red lead (space group P4₂/mbc, no. 135) by LDA -> mean atomic volume 17.8 Å3/atom [experiment: volume = 18.20 Å³/atom (293 K, diffraction)]
lithium metagermanate (space group Cmc2₁, no. 36) by HSE06+D3 -> calculated minimum direct band gap 5.87 eV [experiment: optical gap = 6.0 eV]
tetragonal zinc fluoride by B3LYP (remark: without LO-TO splitting) -> highest optical phonon frequency at Γ 503 cm-1 [experiment: highest zone-centre phonon = 522 cm⁻¹ (rutile, B2g Raman)]
karrooite (magnesium dititanate) (space group Cmcm, no. 63) by r²SCANh -> mean atomic volume 11.2 Å3/atom [experiment: volume = 11.37 Å³/atom (diffraction)]
zinc scandium sulfide ZnSc₂S₄ (space group Fd3̄m, no. 227) by r2SCAN -> lattice parameter a 10.497 angstrom [experiment: a = 10.483 Å (spinel)]
Mn₃Sn intermetallic (space group P6₃/mmc, no. 194) by optB88-vdW -> mean atomic volume 14.2 Å3/atom [experiment: volume = 15.77 Å³/atom (diffraction)]
B1 barium selenide by rev-vdW-DF2 -> E_f -2.13 eV/atom [experiment: formation enthalpy = -378.7 kJ/mol (single crystal, 298.15 K, re-evaluated early data, solution calorimetry)]
chalcopyrite copper aluminum diselenide by BEEF-vdW -> lattice parameter a 5.700 angstrom, c-axis lattice parameter 11.194 angstrom [experiment: a = 5.6 Å (chalcopyrite, 300 K)]